Tl₃FeF₆ in Fm3̄m / PBE+U / lattice constant a 9.210 Å
CdPbSeTe in P3m1 / PET-OMat-S (machine-learned potential) / lowest optical phonon at the zone centre (negative if imaginary) 14.45 cm⁻¹
ZrTa5C6 in P-3m1, -3% biaxial strain in the (0001) plane / PBE / lattice constant a 3.096 Å / lattice constant c 15.98 Å / density 13.38 g/cm³ / mean distance to the nearest neighbour 2.217 Å / shortest distance from Ta to its first shell of neighbours 2.198 Å / longest distance from Ta to its first shell of neighbours 2.226 Å
SiC in P3m1 / LDA / volume 10.6 Å³/atom; vs lab value: SiC (24-layer polytype, R3m): volume = 10.37 Å³/atom (diffraction)
ZrTiO₄ in P4̄m2 / PBE / formation energy -3.11 eV/atom; vs lab value: ZrTiO4 (Pbcn): formation enthalpy = -2024.1 kJ/mol (298 K)
Hg₆S₂SeTe₃ in Cm, +2% biaxial strain in the (001) plane, other dimensions held / LDA / energy relative to the unstrained cell 7.804 meV/atom / mean in-plane stress, positive in tension 2.070 GPa
SrCaZr₂O₆ in P4/mmm / SevenNet-l3i5+D3(BJ) (machine-learned potential) (remark: without LO-TO splitting) / highest zone-center phonon frequency 838 cm-1
Zn₂STe in P4̄m2, -0.75% biaxial strain in the (110) plane / rev-vdW-DF2 / mean electron effective mass 0.10 m_e